- (010)-oriented orthorhombic zinc monoantimonide surface (space group Pbca), 11.7 Å thick layer: PBE calculated min. direct gap 0.661 eV
- (11-20)-oriented trigonal ordered In0.5Ga0.5Sb surface (space group P3m1), 8.9 Å thick layer: PBE+D3(BJ) calculated min. direct gap 1.137 eV; vs expt.: bulk In0.5Ga0.5Sb (alloy, F-43m): band gap 0.34 eV
- orthorhombic titanium dioxide (space group Pnma): B3LYP calculated min. direct gap 5.023 eV; vs expt.: TiO2 (anatase, I41/amd): smallest direct gap 3.5 eV
- (010)-oriented monoclinic ordered Hf0.5Zr0.5O2 surface (space group P2_1/m), 7.1 Å thick layer: HSE06 calculated min. direct gap 5.178 eV
- (001)-oriented alpha-cristobalite silica surface, 5.3 Å thick layer: PBE+rVV10L calculated min. direct gap 3.252 eV; vs expt.: bulk SiO2 (P42/mnm): optical gap 8.75 eV (single crystal, 290 K, optical absorption threshold)
- ZrSiO4 (space group I41/amd), (110) surface, 7.0 Å film: HSE06@PBE calculated min. direct gap 6.192 eV
- (11-20)-oriented 15R-zinc sulfide surface (space group R3m), 3.8 Å thick layer: PBE calculated min. direct gap 2.950 eV; vs expt.: bulk ZnS (cubic, F-43m): band gap 3.8 eV (single crystal)
- (001)-oriented diamond-cubic germanium surface, slab thickness 10.1 Å, H-passivated: rSCAN calculated min. direct gap 1.299 eV
- trigonal SrCd2P2 (space group P-3m1): GLLB-SC calculated min. direct gap 1.592 eV; vs expt.: band gap 1.29 eV (a direct gap, at 298 K, by photoluminescence, on a powder)
- monoclinic SnSSe (space group Pm), atomically thin sheet, 1-layer-thick film: GLLB-SC calculated min. direct gap 1.785 eV
- (100)-oriented R-niobium pentoxide surface, 12.9 Å thick layer: PBE calculated min. direct gap 2.364 eV; vs expt.: bulk Nb2O5 (orthorhombic, Pbam): band gap 3.5 eV
- rhombohedral Ga3P3H2 (space group R3m), atomically thin sheet, 2 layers thick: HSE06 calculated min. direct gap 1.346 eV
- monoclinic ordered MoS0.5SeTe0.5 (space group P2_1/m), atomically thin sheet, 1-layer-thick film: LDA calculated min. direct gap 1.346 eV
- SrCd2Sb2, (11-20) film, about 9 Å thick, with As for the outermost Sb: PBE+D3(BJ) calculated min. direct gap 0.401 eV
- (100)-oriented tetragonal InGa2P3 surface (space group I-4m2), 3.9 Å thick layer: HSE06@PBE calculated min. direct gap 2.350 eV
- (10-10)-oriented trigonal calcium nitride hydride surface (space group P-3m1), 6.0 Å thick layer: HSE06@PBE calculated min. direct gap 2.955 eV
- wurtzite indium arsenide (space group P6_3mc): PBE0+D3(BJ) calculated min. direct gap 1.112 eV; vs expt.: InAs (wurtzite, P63mc): band gap 0.44 eV (nanostructure, 300 K, polarized photocurrent spectroscopy)
- tetragonal bismuth arsenate (space group I4_1/a): HSE06@PBE calculated min. direct gap 4.247 eV
- (11-20)-oriented rhombohedral lithium antimonate surface (space group R-3), 7.8 Å thick layer: HSE06 calculated min. direct gap 3.811 eV
- Hf2ZrTiN4Br4 (space group Fmm2), sheet, 2 layers: HSEsol calculated min. direct gap 2.247 eV
- (11-20)-oriented trigonal cadmium germanium nitride surface (space group P3m1), 6.6 Å thick layer: PW91 calculated min. direct gap 0.283 eV
- (100)-oriented anatase-type tin dioxide surface (space group I4_1/amd), 8.0 Å thick layer: PBE+D3(BJ) calculated min. direct gap 1.716 eV; vs expt.: bulk SnO2 (P42/mnm): band gap 3.6 eV (bulk)
- rhombohedral bismuth telluride (space group R-3m), atomically thin sheet, 1-layer-thick film: r²SCAN calculated min. direct gap 1.500 eV; vs expt.: bulk Bi2Te3 (R-3m): smallest direct gap 0.18 eV
- monoclinic silver tetrachloroaluminate (space group C2/m), atomically thin sheet, 4 layers thick: HSE06@PBE calculated min. direct gap 4.667 eV
- (10-10)-oriented wurtzite zinc telluride surface, 11.3 Å thick layer: HSEsol calculated min. direct gap 2.368 eV; vs expt.: ZnTe (P63mc): band gap 2.3 eV (nanostructure, micro-photoluminescence of single nanowires at room temperature)
- scheelite-type calcium molybdate (space group I4_1/a): MS2 calculated min. direct gap 3.540 eV; vs expt.: band gap 3.87 eV (powder, optical band gap)
- rhombohedral ordered PbS0.75Se0.25 (space group R-3m): HSE03 calculated min. direct gap 0.604 eV
- rhombohedral ordered GaSe0.5S0.5 (space group R3m): HSE06@PBE calculated min. direct gap 1.870 eV
- (11-20)-oriented rhombohedral cesium oxide surface (space group R-3m), 4.3 Å thick layer: AM05 (remark: doubtful) calculated min. direct gap 1.546 eV; vs expt.: bulk Cs2O (R-3m): smallest direct gap 2.2 eV (powder, 4.2 K, optical absorption)
- wurtzite CdS (space group P63mc), (11-20) surface, 4.2 Å film: HSE06@PBE calculated min. direct gap 3.232 eV; vs expt.: bulk CdS (P63mc): band gap 2.4 eV (295 K)
- rhombohedral BAlAsSb (space group R3m): PBEsol calculated min. direct gap 1.144 eV
- (100)-oriented orthorhombic BiSbSe3 surface (space group Pnma), 5.8 Å thick layer: WC calculated min. direct gap 1.231 eV